Q: What does r²SCAN+rVV10 give for Pt2CaO4 (P42/mmc) (remark: the magnetic order is undecided)?
A: The maximum local magnetic moment is 0.10 μB, the spontaneous magnetization is 0.07 T, the absolute value of the spin polarization at E_F is 25 % and the magnetic energy difference ΔE = E_other − E_FM (lowest-energy other order) is 1 meV per magnetic atom.

Task: estimate the r²SCAN result for Pd5Fe2Hf (P4/mmm).
Answer: maximum local magnetic moment 3.38 μB, spontaneous magnetization 0.71 T, absolute value of the spin polarization at E_F 76 % and magnetic energy difference ΔE = E_other − E_FM (lowest-energy other order) 13 meV per magnetic atom

Task: estimate the r²SCAN+U+rVV10 result for ReMoCl7 (P2/c).
Answer: maximum local magnetic moment 2.14 μB, spontaneous magnetization 0.00 T and magnetic energy difference ΔE = E_other − E_FM (lowest-energy other order) -30 meV per magnetic atom

Q: What does r²SCAN give for IrRhEu2 (Fm-3m)?
A: The maximum local magnetic moment is 6.59 μB, the spontaneous magnetization is 1.79 T, the absolute value of the spin polarization at E_F is 64 % and the magnetic energy difference ΔE = E_other − E_FM (lowest-energy other order) is 27 meV per magnetic atom.

Q: What does r²SCAN give for PdVAs (Pnma)?
A: The maximum local magnetic moment is 2.10 μB, the spontaneous magnetization is 0.00 T, the absolute value of the spin polarization at E_F is 0.0 % and the magnetic energy difference ΔE = E_other − E_FM (lowest-energy other order) is -34 meV per magnetic atom.

Q: What does r²SCAN+U give for Ca2TiReO6 (P21/c)?
A: The maximum local magnetic moment is 1.28 μB, the spontaneous magnetization is 0.00 T and the magnetic energy difference ΔE = E_other − E_FM (lowest-energy other order) is -89 meV per magnetic atom.

Experiment gives Mo3Mn2O8 (P63mc) an ordered moment of 4.2 μB (for Mn, with the two Mn sites' moments constrained to be equal, at 2 K, by neutron diffraction, on a powder).
Q: What does r²SCAN+U+rVV10 give for Mo3Mn2O8 (R3m)?
A: The maximum local magnetic moment is 4.17 μB, the spontaneous magnetization is 0.00 T and the magnetic energy difference ΔE = E_other − E_FM (lowest-energy other order) is -23 meV per magnetic atom.

Task: estimate the r²SCAN result for CrKCsI4 (P-4n2).
Answer: maximum local magnetic moment 3.69 μB, spontaneous magnetization 0.00 T and magnetic energy difference ΔE = E_other − E_FM (lowest-energy other order) -1 meV per magnetic atom

Q: What does r²SCAN+rVV10 give for FeMnCsTe3 (C2/m)?
A: The maximum local magnetic moment is 4.02 μB, the spontaneous magnetization is 0.00 T and the magnetic energy difference ΔE = E_other − E_FM (lowest-energy other order) is -335.6 meV per magnetic atom.

Task: estimate the r²SCAN+U result for Mn2NaO4 (P21).
Answer: maximum local magnetic moment 3.14 μB, spontaneous magnetization 0.00 T and magnetic energy difference ΔE = E_other − E_FM (lowest-energy other order) -40 meV per magnetic atom

Task: estimate the r²SCAN result for MoCu3La4O12 (Pmmn).
Answer: maximum local magnetic moment 0.56 μB and spontaneous magnetization 0.00 T

Q: What does r²SCAN give for FeTlO2 (R-3c)?
A: The maximum local magnetic moment is 3.49 μB, the spontaneous magnetization is 0.00 T and the magnetic energy difference ΔE = E_other − E_FM (lowest-energy other order) is -443 meV per magnetic atom.

Task: estimate the r²SCAN result for TiBa2O3 (Immm) (remark: the magnetic order is undecided).
Answer: maximum local magnetic moment 0.19 μB, spontaneous magnetization 0.00 T, absolute value of the spin polarization at E_F 0.0 % and magnetic energy difference ΔE = E_other − E_FM (lowest-energy other order) -4 meV per magnetic atom

Task: estimate the r²SCAN result for Co17La2 (R-3m).
Answer: maximum local magnetic moment 1.97 μB, spontaneous magnetization 1.33 T, absolute value of the spin polarization at E_F 69 % and magnetic energy difference ΔE = E_other − E_FM (lowest-energy other order) 91 meV per magnetic atom

Task: estimate the r²SCAN result for Cr2GdSi2 (I4/mmm).
Answer: maximum local magnetic moment 7.08 μB, spontaneous magnetization 0.96 T, absolute value of the spin polarization at E_F 25 % and magnetic energy difference ΔE = E_other − E_FM (lowest-energy other order) -229.3 meV per magnetic atom

Q: What does PBE give for Gd2NHCl2 (P-4m2)?
A: The maximum local magnetic moment is 6.76 μB, the spontaneous magnetization is 0.00 T and the magnetic energy difference ΔE = E_other − E_FM (lowest-energy other order) is -5 meV per magnetic atom.

Task: estimate the r²SCAN result for CdAuZr (P-62m).
Answer: maximum local magnetic moment 0.31 μB, spontaneous magnetization 0.11 T, absolute value of the spin polarization at E_F 39 % and magnetic energy difference ΔE = E_other − E_FM (lowest-energy other order) 5 meV per magnetic atom

Task: estimate the r²SCAN result for MnReBa2H6 (Fm-3m).
Answer: maximum local magnetic moment 4.14 μB, spontaneous magnetization 0.00 T and magnetic energy difference ΔE = E_other − E_FM (lowest-energy other order) -67 meV per magnetic atom

Task: estimate the r²SCAN+U result for MnRbF5 (P4/mmm).
Answer: maximum local magnetic moment 2.44 μB, spontaneous magnetization 0.00 T and magnetic energy difference ΔE = E_other − E_FM (lowest-energy other order) -8 meV per magnetic atom

Task: estimate the r²SCAN result for IrMn2 (Cmmm).
Answer: maximum local magnetic moment 3.68 μB, spontaneous magnetization 0.00 T, absolute value of the spin polarization at E_F 0.0 % and magnetic energy difference ΔE = E_other − E_FM (lowest-energy other order) -301 meV per magnetic atom

In experiments on MnCoP (Pnma), the net moment is 1.01 μB/atom (from the magnetisation).
Task: estimate the PBE result for MnCoP (P-62m).
Answer: maximum local magnetic moment 2.66 μB, spontaneous magnetization 1.04 T, absolute value of the spin polarization at E_F 37 % and magnetic energy difference ΔE = E_other − E_FM (lowest-energy other order) 91 meV per magnetic atom

Q: What does r²SCAN+U give for Cr7O12 (P1) (remark: the magnetic order is undecided)?
A: The maximum local magnetic moment is 2.46 μB, the spontaneous magnetization is 1.11 T, the absolute value of the spin polarization at E_F is 100 % and the magnetic energy difference ΔE = E_other − E_FM (lowest-energy other order) is 3.4 meV per magnetic atom.

Q: What does r²SCAN+U give for VCoCl6 (R3)?
A: The maximum local magnetic moment is 2.66 μB, the spontaneous magnetization is 0.00 T and the magnetic energy difference ΔE = E_other − E_FM (lowest-energy other order) is -2 meV per magnetic atom.

Q: What does r²SCAN+rVV10 give for MnNa2N2 (I-4)?
A: The maximum local magnetic moment is 2.64 μB and the spontaneous magnetization is 0.18 T.